{"formula": "Cs3AgTe2", "sg": "R-3c", "xc": "r2SCAN+rVV10", "theoretical bandgap energy [eV]": 2.2}
{"formula": "tetragonal Ga3Sc5 (001) surface", "sg": "No. 140", "xc": "r2SCAN+rVV10", "E_vac − E_F [eV]": 4.2}
{"formula": "orthorhombic Gd3NbO7", "sg": "No. 63", "xc": "HSE06 hybrid DFT", "theoretical minimum direct band gap [eV]": 4.53, "theoretical electronic band gap E_g with SOC included [eV]": 4.26}
{"formula": "fergusonite HoNbO4", "xc": "r2SCAN+rVV10", "bulk modulus B_0 [GPa]": 165, "experiment": "bulk modulus = 185 GPa (fergusonite, monoclinic, 300 K, high-pressure powder XRD)"}